Q: What does SevenNet-l3i5 (machine-learned potential) give for rhombohedral Ti3GaO6 (R3)?
A: The single-crystal elastic constant C44 is 36.59 GPa.

Task: estimate the r2SCAN meta-GGA result for tetragonal La2PN (P4/mmm).
Answer: single-crystal elastic constant C44 49.17 GPa, Voigt-Reuss-Hill Poisson ratio ν_VRH 0.243, isotropic aggregate V_P 5.447 km/s, polycrystalline transverse sound velocity 3.174 km/s and Debye temperature from elastic wave velocities 365.5 K

Task: estimate the PET-OMat-S (machine-learned potential) result for Cd2SeTe (R3m) (on the lattice of Hg2SeTe).
Answer: single-crystal elastic constant C44 11.94 GPa, Voigt-Reuss-Hill Poisson ratio ν_VRH 0.319, isotropic aggregate V_P 3.147 km/s, polycrystalline transverse sound velocity 1.623 km/s and Debye temperature from elastic wave velocities 167.1 K

Task: estimate the EAM (force field) result for WMoCuAl5 (P4/mmm).
Answer: single-crystal elastic constant C44 44.85 GPa

Q: What does GGA-PBEsol give for half-Heusler HfCoBi?
A: The single-crystal elastic constant C44 is 59.60 GPa, the Voigt-Reuss-Hill Poisson ratio ν_VRH is 0.279, the isotropic aggregate V_P is 4.247 km/s, the polycrystalline transverse sound velocity is 2.351 km/s and the Debye temperature from elastic wave velocities is 292.3 K.

Q: What does MACE-MPA-0 (machine-learned potential) give for Ba2TaIrO6 (P4/mmm)?
A: The single-crystal elastic constant C44 is 71.95 GPa, the Voigt-Reuss-Hill Poisson ratio ν_VRH is 0.303, the isotropic aggregate V_P is 5.399 km/s, the polycrystalline transverse sound velocity is 2.872 km/s and the Debye temperature from elastic wave velocities is 395.8 K.

Task: estimate the MACE-MPA-0 (machine-learned potential) result for rhombohedral Cr2Te3 (R-3).
Answer: single-crystal elastic constant C44 29.66 GPa, Voigt-Reuss-Hill Poisson ratio ν_VRH 0.245, isotropic aggregate V_P 3.458 km/s, polycrystalline transverse sound velocity 2.010 km/s and Debye temperature from elastic wave velocities 224.9 K

Q: What does SevenNet-0 (machine-learned potential) give for trigonal Te (remark: doubtful: it relaxed to a cell whose proportions differ from the given one's by over 8%)?
A: The single-crystal elastic constant C44 is 10.46 GPa, the Voigt-Reuss-Hill Poisson ratio ν_VRH is 0.426, the isotropic aggregate V_P is 3.060 km/s, the polycrystalline transverse sound velocity is 1.096 km/s and the Debye temperature from elastic wave velocities is 115.9 K.
When it is measured, the C44 is 31 GPa, the Poisson's ratio is 0.33 (hexagonal), the longitudinal speed of sound is 2610 m/s (hexagonal, 293 K), the transverse speed of sound is 1.41 km/s (polycrystal, 98% dense, ultrasonic pulse-echo) and the Debye temperature is 153 K (low-temperature value).